trigonal barium silicide (space group P-3m1); HSE06; mean atomic volume 25.4 A^3/atom; vs measured: volume = 25.20 Å³/atom (diffraction)
barium triselenide (BaSe3) (space group Aea2); GGA-PBEsol; hole conductivity effective mass (directional harmonic mean) 0.500 m0; max. Γ phonon freq. (computed cell) 252.7 1/cm
SnP3 (space group Pmm2); vdW-DF3-opt2; mean atomic volume 19.5 A^3/atom; vs measured: SnP3 (R-3m): volume = 20.65 Å³/atom (diffraction)
RhSi2 (space group Fm-3m); LDA (VWN); electronic DOS in a window of about ±0.4 eV centered on the Fermi energy 0.328 states/eV per atom
NaRhO2 (space group R3m); r²SCAN; lattice thermal conductivity (κ_xx + κ_yy + κ_zz)/3 at 300 K 29.88 W/(m·K); κ_L perpendicular to c at 300 K 40.44 W/(m·K); lattice thermal conductivity in the c direction at 300 K 8.754 W/(m·K); isotropic average of the lattice thermal conductivity tensor at 300 K in the absence of isotopic disorder 29.90 W/(m·K)
Nb3Ru (space group Fm-3m), at 5 GPa; GGA-PBEsol; electronic DOS in a window of about ±0.2 eV centered on the Fermi energy 0.531 states/eV per atom; Fermi-surface average of v_F 5.652 10⁵ m/s
Sc3Ir2Cu (space group P4/mmm); LDA; formation enthalpy -0.81 eV/atom
La4SnPb3O4 (space group I4mm); MACE-MPA-0 (machine-learned potential); mean atomic volume 23.9 A^3/atom
VMo5 (space group Cmmm); GGA-PBEsol; intrinsic resistivity at 300 K 5.3 μΩ·cm
CoPdNi2 (space group P4/mmm); PET-OMat-S (machine-learned potential); mean atomic volume 12.0 A^3/atom
LaRhIn2 (space group Cmcm); WC; electronic DOS in a window of about ±0.2 eV centered on the Fermi energy 0.456 states/eV per atom
KLuO2 (space group P63/mmc); MACE-MPA-0 (machine-learned potential); mean atomic volume 15.5 A^3/atom
CdAlBiTe (space group R3m); HSE06; calculated E_g 0.58 eV
CaZnSn (space group P63mc), at 0.5 GPa; SevenNet-l3i5 (machine-learned potential); lowest optical-branch frequency at the BZ center (negative for an imaginary mode) 76.89 1/cm
Ir7Cd (space group Fm-3m), on the lattice of Ir7In; GGA-PBEsol (remark: doubtful); electronic DOS in a window of about ±0.2 eV centered on the Fermi energy 0.802 states/eV per atom
WCo (space group Pmma), +1.5% biaxial strain in the (001) plane; HSE06; mean atomic volume 12.9 A^3/atom
lanthanum aluminum oxide (LaAlO3) (space group Imma); r²SCAN; calculated E_g 4.24 eV; vs measured: LaAlO3 (perovskite, R-3c): band gap = 5.6 eV
MgZn3S2Se2 (space group Pm); PET-MAD-S 1.6 (machine-learned potential) (remark: without LO-TO splitting); maximum zone-center phonon frequency (no LO-TO splitting) 349 1/cm
NiCu2Sn2 (space group P-6m2); GGA-PBEsol; formation enthalpy -0.13 eV/atom
Ni3As2O8 (space group P-1); r²SCAN; formation enthalpy -1.22 eV/atom; vs measured: Ni3As2O8 (phase not stated): formation enthalpy = -1849.3 kJ/mol (298.15 K)
Ni2As2O7 (space group C2/m), at 15 GPa; r²SCAN; largest local spin magnetic moment μ_spin 1.697 μB
Al3As2Sb (space group I-4m2); GGA-PBEsol (remark: doubtful); mean clamped-ion dielectric constant 10.64; lattice thermal conductivity (κ_xx + κ_yy + κ_zz)/3 at 300 K 32.62 W/(m·K); κ_L perpendicular to c at 300 K 36.92 W/(m·K); isotropic average of the lattice thermal conductivity tensor at 300 K in the absence of isotopic disorder 33.01 W/(m·K); long-wavelength refractive index n_∞ averaged over polarisation directions 3.262
BeMg3SeS3 (space group Cm); PET-OMat-S (machine-learned potential); compression modulus 57 GPa
Mg4RhAu (space group P4/mmm); r²SCAN; formation enthalpy -0.44 eV/atom
Zn2Si (space group Fm-3m); HSE06; mean atomic volume 17.2 A^3/atom
AlAsGeSe (space group P3m1); optB88-vdW; mean atomic volume 25.4 A^3/atom
Ta4Cr3 (space group I4/mmm); GGA-PBEsol; mean atomic volume 14.8 A^3/atom
FeNi7 (space group Fm-3m); GGA-PBEsol (remark: without LO-TO splitting); maximum zone-center phonon frequency (no LO-TO splitting) 312 1/cm
SrMgZnGa2 (space group I-4m2), -0.75% biaxial strain in the (110) plane; r2SCAN+SOC; electronic DOS in a window of about ±0.2 eV centered on the Fermi energy 0.384 states/eV per atom; strain energy per atom 0.848 meV/atom; ⟨σ_∥⟩ (tension positive) -0.814 GPa
marcasite-type ruthenium diarsenide; LDA; mean atomic volume 16.2 A^3/atom; vs measured: volume = 16.61 Å³/atom (diffraction)
molybdenum monophosphide (MoP) (space group I41md); GGA-PBEsol; intrinsic resistivity at 300 K 26.3 μΩ·cm
Ba2TlVO6 (space group I4/m); r²SCAN (remark: doubtful); elastic modulus C13 99.71 GPa; elastic modulus C33 235.2 GPa; elastic modulus C44 69.70 GPa; ν (Hill average) 0.294; polycrystalline longitudinal elastic wave velocity v_l 5.645 km/s; transverse elastic wave velocity in the polycrystal 3.047 km/s